Task: estimate the MACE-MPA-0+D3(BJ) (machine-learned potential) result for CaMg2PBi (space group P3m1).
Answer: min. optical phonon freq. at Γ (imag. as negative) 103.0 cm⁻¹

Q: What does DFT-PBEsol give for Al$_{3}$Ni$_{9}$C (space group P4/mmm, no. 123)?
A: The DOS within ~0.4 eV of E$_{F}$ is 0.629 states/eV per atom.

Task: estimate the rigid-ion Morse (force field) result for SnSi3O8 (space group C2/m) (Cm order).
Answer: V/N 9.2 Å3/atom

Q: What does WC give for ordered Ba$_{0.5}$Ca$_{0.5}$SnO$_{3}$ (space group Fm$\bar{3}$m, no. 225) (constrained to the BaCaTi$_{2}$O$_{6}$ lattice)?
A: The theoretical E$_{gap}$ is 2.53 eV.

Q: What does DFT-PBEsol give for hcp titanium (uniaxially strained by +0.75% along [0001])?
A: The DOS within ~0.2 eV of E$_{F}$ is 1.073 states/eV per atom, the ⟨v$_{F}$⟩ is 2.735 10⁵ m/s, the strain energy E$_{s}$ is 0.398 meV atom⁻¹ and the uniaxial stress (+ tensile, − compressive) is 1.079 GPa.

Task: estimate the DFT-PBEsol result for zirconium silicate (space group Cmmm, no. 65) (under 6 GPa pressure) (remark: without LO-TO splitting).
Answer: maximum zone-center phonon frequency (no LO-TO splitting) 861 cm⁻¹
As measured, ZrSiO4 (zircon, tetragonal, I41/amd) at ambient pressure has a highest zone-centre phonon of 1008 cm⁻¹ (Raman spectroscopy).

Task: estimate the DFT-PBEsol result for Pt$_{2}$YGdSb$_{2}$ (space group R3m, no. 160).
Answer: V/N 23.4 Å3/atom

Q: What does DFT-PBEsol give for ordered Hg$_{0.5}$Zn$_{0.5}$Se$_{0.25}$S$_{0.25}$Te$_{0.5}$ (space group P3m1, no. 156)?
A: The E$_{form}$ is -0.34 eV per atom.

Q: What does DFT-PBE give for PbSi$_{3}$Ge$_{4}$ (space group Amm2, no. 38)?
A: The E$_{form}$ is 0.15 eV per atom.

Q: What does PW91 give for Ga4AlAs5 (space group Cm) (-2% uniaxial strain along [010])?
A: The effective mass of electrons is 0.03 m_e.

Q: What does PET-OMAD-S (machine-learned potential) give for Al$_{2}$NP (space group P3m1, no. 156)?
A: The E$_{form}$ is -0.73 eV per atom.

Q: What does DFT (LDA) give for HfAl$_{2}$BaO$_{6}$ (space group I$\bar{4}$2m, no. 121)?
A: The theoretical E$_{gap}$ is 3.41 eV.

Q: What does DFT (LDA) give for zinc-blende gallium nitride (uniaxially strained by +1.6% along [001])?
A: The V/N is 11.3 Å3/atom.
Measurements on unstrained GaN (P63mc) find a volume of 11.52 Å³/atom (diffraction).

Q: What does DFT-r2SCAN give for SnSi$_{2}$ (space group I$\bar{4}$m2, no. 119) (under biaxial strain of +1.6% in the (110) plane)?
A: The strain energy E$_{s}$ is 4.988 meV atom⁻¹ and the ⟨σ$_{∥}$⟩ (tension positive) is 1.996 GPa.

Q: What does MACE-MPA-0 (machine-learned potential) give for spinel CdLu$_{2}$S$_{4}$ (+1.6% equibiaxial strain in (001), other strain components zero)?
A: The strain energy E$_{s}$ is 5.465 meV atom⁻¹ and the ⟨σ$_{∥}$⟩ (tension positive) is 2.151 GPa.

Q: What does DFT-PBEsol give for In$_{3}$O$_{4}$Br (space group P4/mmm, no. 123) (under 8 GPa pressure) (remark: doubtful)?
A: The DOS within ~0.2 eV of E$_{F}$ is 0.205 states/eV per atom.